Lu2TaNbO8 (space group Immm) | GGA-PBEsol | mean atomic volume 12.7 Å³/atom
Sn3Ge2Pb (space group Imm2, No. 44) | GGA-PBEsol | mean atomic volume 31.4 Å³/atom
AlIn2PSb2 (space group C2/m, No. 12), external pressure of 4 GPa | GGA-PBE | mean atomic volume 24.1 Å³/atom
CoCl3 (space group P3_212, No. 153) | rVV10 (remark: doubtful: the cells may differ in a second way, such as a distortion that only some of them made, so their differences needn't come from the stated change) | mean atomic volume 20.7 Å³/atom
ScBiO3 (space group R3m, No. 160) | MACE-MPA-0 (machine-learned potential) | mean atomic volume 15.3 Å³/atom; vs observed: ScBiO3 (C2): volume = 13.73 Å³/atom (diffraction)
In4PAs3 (space group Amm2) | DFT-LDA | mean atomic volume 27.2 Å³/atom
ZnSnO3 (space group R32), -1% biaxial strain in the (0001) plane | rigid-ion Morse (force field) | mean atomic volume 11.0 Å³/atom
Mo2S3Se (space group Pmm2), +2.4% biaxial strain in the (010) plane | GFN1-xTB (tight binding) (remark: doubtful: it relaxed to a cell whose proportions differ from the given one's by over 8%) | mean atomic volume 19.2 Å³/atom
Ge2SSe3 (space group C2, No. 5), +2.4% equibiaxial strain in (001) | r2SCAN meta-GGA | mean atomic volume 27.8 Å³/atom
NaSbO3 (space group R3c, No. 161) | GGA-PBEsol | mean atomic volume 12.3 Å³/atom; vs observed: NaSbO3 (R-3): volume = 12.92 Å³/atom (diffraction)
GaIn3PAs3 (space group Pmm2, No. 25) | MACE-MPA-0 (machine-learned potential) | mean atomic volume 27.4 Å³/atom
TaNbO5 (space group Pmn21), +1.5% biaxial strain in the (001) plane | SevenNet-0 (machine-learned potential) | mean atomic volume 14.7 Å³/atom
LiBO2 (space group P2_1/c, No. 14), uniaxially strained by -0.75% along [001] | GGA-PBEsol | mean atomic volume 9.2 Å³/atom; vs observed: unstrained LiBO2 (P21/c): volume = 9.26 Å³/atom (diffraction)
RhRu (space group C2, No. 5), +0.5% equibiaxial strain in (010) | GGA-PBEsol | mean atomic volume 13.5 Å³/atom
Ge9C (space group Imm2, No. 44) | GGA-PBE | mean atomic volume 21.4 Å³/atom
Si3GeO8 (space group Pmmm) | SevenNet-0 (machine-learned potential) | mean atomic volume 8.5 Å³/atom
Ta3Al3C4 (space group P-3m1, No. 164), external pressure of 5 GPa | PET-OMat-S (machine-learned potential) | mean atomic volume 12.4 Å³/atom
Ag3Sb (space group P-6m2), -2% biaxial strain in the (0001) plane | GGA-PBEsol | mean atomic volume 18.8 Å³/atom; vs observed: unstrained Ag3Sb (Pmm2): volume = 18.69 Å³/atom (diffraction)
2H-Au, +1% equibiaxial strain in (11-20) | optB88-vdW | mean atomic volume 18.5 Å³/atom; vs observed: unstrained Au (P63/mmc): volume = 17.77 Å³/atom (diffraction)
TaLuO4 (space group P2_1, No. 4) | GGA-PBE | mean atomic volume 11.8 Å³/atom; vs observed: TaLuO4 (P2/c): volume = 11.92 Å³/atom (diffraction)
Al2Ga2N3Sb (space group Pm, No. 6), -1.5% equibiaxial strain in (001) | GGA-PBEsol | mean atomic volume 14.4 Å³/atom
SnSi2O6 (space group C222, No. 21), external pressure of 2.5 GPa | rigid-ion Morse (force field) | mean atomic volume 16.4 Å³/atom
In2AsSb (space group P3m1, No. 156), +2% equibiaxial strain in (0001) | SevenNet-l3i5 (machine-learned potential) | mean atomic volume 33.7 Å³/atom
K2InCoF6 (space group Fm-3m) | GGA-PBE | mean atomic volume 16.1 Å³/atom
CO2 (space group C2) | PET-MAD-S 1.6+D3(BJ) (machine-learned potential) | mean atomic volume 9.0 Å³/atom; vs observed: CO2 (Pa-3): volume = 14.82 Å³/atom (150 K, diffraction)
ZnMg3O4 (space group Cmmm, No. 65) | rigid-ion Morse (force field) | mean atomic volume 9.4 Å³/atom
NiAl3 (space group I4/mmm) | EAM (force field) | mean atomic volume 15.4 Å³/atom
periclase (MgO) | RPBE | mean atomic volume 10.1 Å³/atom; vs observed: volume = 9.35 Å³/atom (300 K, diffraction)
SnZrPb2O6 (space group P4mm, No. 99) | SevenNet-l3i5 (machine-learned potential) | mean atomic volume 14.7 Å³/atom
PtCrK4F12 (space group R-3m, No. 166) | GGA-PBE | mean atomic volume 16.7 Å³/atom
simple cubic Bi, external pressure of 3 GPa | PET-MAD-S 1.6 (machine-learned potential) | mean atomic volume 32.5 Å³/atom; vs observed: Bi (R-3m) at ambient pressure: volume = 35.38 Å³/atom (diffraction)
SnSi4C5 (space group Cm) | r2SCAN meta-GGA | mean atomic volume 11.3 Å³/atom